First-principles data

NiIn2 (Fm-3m, cubic), -1% (001) biaxial strain by DFT-HSE06 → lowest optical phonon at the zone centre (negative if imaginary) 135.6 cm⁻¹
V2Ru3Zn (P4/mmm) by DFT-r2SCAN → volume 13.4 Å³/atom
PtAgZn2 (Fm-3m, cubic) by DFT-HSE06 → bulk modulus 136 GPa
BaRu2Sn (R-3m, rhombohedral) by DFT-PBEsol → formation energy 0.07 eV/atom
TiTaGe (I4/mmm, tetragonal) by DFT-PBEsol → density of states within about 0.2 eV of the Fermi level 0.555 states/eV per atom, shear modulus (Hill average) 39.54 GPa, Young's modulus (Hill average) 109.5 GPa, elastic constant C11 189.9 GPa, elastic constant C12 187.8 GPa, elastic constant C13 86.35 GPa
InGa3As2Bi2 (Amm2, orthorhombic) by DFT-PBEsol → formation energy -0.05 eV/atom
Pb2Ge2SeTe3 (R-3m, rhombohedral) by DFT-PBEsol (remark: without LO-TO splitting) → highest zone-center phonon frequency 155 cm-1
Co2Sn2Si (P-3m1, trigonal) by WC → volume 17.0 Å³/atom
Rb2KTcO4 (I-4, tetragonal) by r²SCAN+D3(BJ) → static dielectric constant 7.9
Nb by BLYP → density of states within about 0.2 eV of the Fermi level 1.691 states/eV per atom, mean Fermi velocity 5.132 10⁵ m/s, Drude plasma energy (mean over directions) 8.889 eV, resistivity times mean free path, ρλ (mean over directions) 3.988 10⁻¹⁶ Ω m²; vs experiment: plasma energy 7.21 eV (from infrared Drude fit, optical), product of resistivity and mean free path 3.72 10⁻¹⁶ Ω m² (the material constant of Mayadas et al.)
Ca2HgZnSe4 (R3m, rhombohedral), keeping the Ca2HgZnS4 lattice by DFT-HSE06 → theoretical band gap 1.74 eV
BiNbO4 (Cmc2_1, orthorhombic) by DFT-PBEsol → lowest optical phonon at the zone centre (negative if imaginary) -86.60 cm⁻¹, mean electronic relative permittivity 6.606, long-wavelength refractive index (mean over directions) 2.570
CdIn2PbAs4 (I-42m, tetragonal) by DFT-PBEsol → shear modulus (Hill average) 22.60 GPa, Young's modulus (Hill average) 59.23 GPa, elastic constant C11 70.93 GPa, elastic constant C12 43.09 GPa, elastic constant C13 42.40 GPa, elastic constant C33 71.60 GPa
Rb2NaIrF6 (Fm-3m, cubic) by ωB97X → volume 15.8 Å³/atom
Y2Ag2Se3S (Cm, monoclinic), P = 2 GPa by DFT-r2SCAN → volume 24.4 Å³/atom
Zr3C2 (P-3m1, trigonal) by DFT-HSE06 → formation energy -0.87 eV/atom